Computed values

formula, symmetry, system, theory, theoretical band gap [eV], observed
tausonite (strontium titanate), -, initial space group: Pm-3m, PBE0, 4.00, band gap = 3.2 eV (298 K)
Ni3CoGe2Si2, No. 99, +1.6% uniaxial deformation along [001], LDA, 0.00, -
SnZrPbBaO6, No. 216, -, PBE0, 5.17, -
Ba2BiTaO6, C2/m, +1% biaxial strain in the (001) plane, optB88-vdW, 2.64, "Ba2BiTaO6 (R-3): band gap = 3.2 eV (film, 40 nm, optical absorption)"
Zn3CdS2Se2, No. 156, -, GW (G0W0 from PBE), 1.51, -
Cd4TeSe2S, No. 111, -, PW91, 0.51, -
TiPtS4, P2/m, -, rev-vdW-DF2, 0.38, -
ReW3S5Se3, No. 156, -, rev-vdW-DF2, 0.00, -